- Bi2O2Se [I4/mmm]: revPBE+D3 formation energy -1.02 eV per atom; vs measured: formation enthalpy = -437.7 kJ/mol, or -0.9072 eV/atom (298 K, temperature dependence of measured decomposition pressure)
- orthorhombic ZrGeTe4 [No. 36]: r2SCAN+rVV10, corrected for spin-orbit coupling formation energy -0.59 eV per atom